1L WSe2 on a VTe2 electrode was studied in r2SCAN+rVV10 with HSE06 band edges (remark: this method failed a lab check: a barrier's change between two contacts, against spectra), where its Schottky barrier height for electrons equals 1.31 eV and its Schottky barrier height for holes equals 0.436 eV.

Within r2SCAN+rVV10 with HSE06 band edges, Fm-3m Co(100) on Pa-3 SrN2O6(100), fit 2 (remark: this method failed a lab check: a barrier's change between two metals on one substrate) is found to have a Schottky barrier height for electrons of 0.722 eV and a Schottky barrier height for holes of 5.06 eV.

Within r2SCAN+rVV10, CuAlS2(110) grown on ferroelectric orthorhombic HfO2(110), fit 2 is found to have an ideal work of separation (W_sep) of 1.88 J/m^2, a shortest interatomic distance across the interface of 1.76 Å and an interface dipole of 2.10 eV.

Cu(100) grown on BaTe(100) was studied in r2SCAN+rVV10 (remark: this method failed a lab check: work of separation), where its ideal work of separation (W_sep) equals 1.01 J/m^2.

rock-salt TaC (Fm-3m) was studied in r2SCAN+rVV10, where its average volume per atom equals 11.1 Å3/atom. As measured, it has a volume of 11.04 Å³/atom (diffraction).

TlAgTe(001) grown on zinc-blende BN(111)B was studied in r2SCAN+rVV10, where its ideal work of separation (W_sep) equals 0.907 J/m^2, its shortest interatomic distance across the interface equals 2.21 Å and its interface dipole equals -0.728 eV.

Within r²SCAN, SiO2/HfO2 (amorphous, oxide dipole layer with La/Sc = 50/50) (remark: a learned potential made the glass) is found to have a threshold-voltage change (ΔV_TH) of -0.437 V, an added stack thickness Δt of 2.52 Å and a (E − E_crystalline oxide) per cation of -0.133 eV.

Within r2SCAN+rVV10 with HSE06 band edges, MgO2H2(0001) on B6P(0001), fit 2 is found to have a VBO (MgO2H2 − B6P) of 1.01 eV and a CBO (MgO2H2 − B6P) of 4.35 eV.

Pmc21 ScAlN2(110) [wurtzite (10-10)] on Cmcm Sr2Ta2O7(010) was studied in r2SCAN+rVV10 with HSE06 band edges, where its VBO (ScAlN2 − Sr2Ta2O7) equals 3.47 eV and its CBO (ScAlN2 − Sr2Ta2O7) equals 3.32 eV.

Within r2SCAN+rVV10, TiGa3(001) grown on TiN(100) is found to have an ideal work of separation (W_sep) of 1.93 J/m^2, a shortest interatomic distance across the interface of 2.14 Å and a contact potential difference (CPD) of 1.48 eV.

Within r2SCAN+rVV10, Sr4P2O(001) grown on AlF3(01-12) is found to have an ideal work of separation (W_sep) of 0.643 J/m^2, a shortest interatomic distance across the interface of 2.36 Å and an interface dipole of -0.810 eV.

Within r2SCAN+rVV10, ScSb(100) grown on PdAs2(100) is found to have an ideal work of separation (W_sep) of 1.28 J/m^2, a shortest interatomic distance across the interface of 2.71 Å and a contact potential difference (CPD) of -0.895 eV.

Within r2SCAN+rVV10, Pbam Ti9Se2(010) on Fm-3m TaN(100) is found to have an ideal work of separation (W_sep) of 2.81 J/m^2, a shortest interatomic distance across the interface of 2.00 Å and a contact potential difference (CPD) of 0.878 eV.

Within r2SCAN+rVV10, Al2 As4 Ca3 (C2/c, No. 15) is found to have a ρ of 3.66 g/cm3, an energy relative to competing phases of -23 meV per atom and a cohesive energy (E_coh) of 4.08 eV atom⁻¹. Experiment gives it a density of 3.71 g/cm³ (X-ray density, X-ray diffraction).

Within r2SCAN+rVV10 with HSE06 band edges, a PdCoO2(01-12)/YInO3(11-20) stack (remark: this method failed a lab check: a barrier's change between two metals on one substrate) is found to have a Schottky barrier height for electrons of 0.722 eV and a Schottky barrier height for holes of 2.85 eV.

Within r2SCAN+rVV10, zinc-blende BN(110) grown on AlInP2(100) [zincblende (110)] is found to have an ideal work of separation (W_sep) of 0.265 J/m^2, a shortest interatomic distance across the interface of 3.07 Å and an interface dipole of -0.141 eV.